WO3 (tungsten trioxide) in No. 62, (0 1 0) slab / band alignment in G0W0 (on r2SCAN's bands) / E_vac − E_VBM at the G0W0 level: 9.85 eV / EA (G0W0, most stable surface): 7.06 eV [measured: WO3 (P21/c): electron affinity 6.4 eV]
AsTeI in P21/m / r2SCAN+D4 / density: 5.46 g/cc / energy above the convex hull of competing phases: -30 meV/atom
CsCu4S3 in No. 123 / DFT-PBE / atomic volume: 19.4 Å³ per atom
PbCd2F6 in No. 162 / r2SCAN+rVV10 / electron density-of-states effective mass: 0.68 m_0 / electron effective mass in the lightest direction: 0.64 m_0 / effective electron mass mn* in the direction of largest mass: 0.82 m_0 / energy separation to the next conduction band at the CBM: 3.32 eV / valence-band DOS effective mass: 2.08 m_0 / lowest hole effective mass in any crystal direction: 1.31 m_0
(1 0 3) YNiBeC surface in No. 129 / learned potential, on a structure that it relaxed and DFT didn't / nitrogen adatom adsorption energy Ead predicted by an ML potential on its own relaxed structure: -2.22 eV / oxygen adatom adsorption energy Ead predicted by an ML potential on its own relaxed structure: -3.38 eV / nitrogen adsorption energy minus oxygen adsorption energy with structures relaxed and evaluated by a machine-learning potential: 1.16 eV
PbCu2GeS4 in P3121 / r2SCAN+rVV10 / calculated VBM–CBM gap: 1.28 eV [measured: PbCu2GeS4 (P31): band gap 1.55 eV (powder, diffuse reflectance)]
ZrAs2O7 in C2/c / DFT (r2SCAN) / optical dielectric constant calculated with r2SCAN: 2.91
GaSb, doped with 10^18.4 cm⁻³ Be, grown at 450 °C with anion share 0.55 / HSE (33% exact exchange) defect energies in mass action (remark: in holes, at the solubility limit) / log10 of the doping limit per cubic centimeter: 19.46
Zr5Al2Si in No. 63, point defect He_i / DFT (r2SCAN) / binding energy for single-He insertion: -1.83 eV / effective volume of one added helium atom: 5.2 Å3 / He-induced change in net cell magnetic moment (one atom added): 0.00 Bohr magnetons
Na3LiMo2O8 in No. 212 / DFT (r2SCAN) / net magnetic moment μ: 0.00 μB/atom
NV⁻ in (−1, 0, −1)%-strained diamond with a back-site germanium impurity / r2SCAN energies of spin-polarised determinants / E(S=0) − E(S=1): 0.21 eV
(1 1 2) CeNiSi surface in No. 109 / RPBE (remark: on the Ni side of (112), nearest to Ni and Si) / Ea(N2(g) dissociative adsorption, RPBE): 0.68 eV / RPBE transition-state energy for N2 dissociation: 0.68 eV / DFT-RPBE energy of side-by-side N2 dissociation products: -1.65 eV
Si: silicon with 1 B and 1 F added, and 3 Si removed, in charge state −1, structure 16afdf / our DFT code (PBEsol) / E − E_start: -0.71 eV
marshite (copper(I) iodide) / the study of doping limits (r2SCAN, against HSE06's band edges) / p-type pinning energy relative to the VBM: -0.51 eV / CBM energy minus n-type Fermi-level pinning energy: 2.19 eV
lanthanum stannate pyrochlore, ion: Cu, by: interstitial / the learned potential PET-MAD (on structures that it relaxed and DFT didn't) / migration energy of interstitial copper from a machine-learned potential: 1.63 eV / energy barrier for interstitial copper migration in three dimensions from a machine-learned interatomic potential: 1.63 eV
80 nm of Ge with 5×10¹⁹ cm⁻³ P on 1×10¹⁶ cm⁻³ Al, after 10000 s at 560 °C / VASP (LDA) / activated dopant concentration at the surface: 1.80 10¹⁹ cm⁻³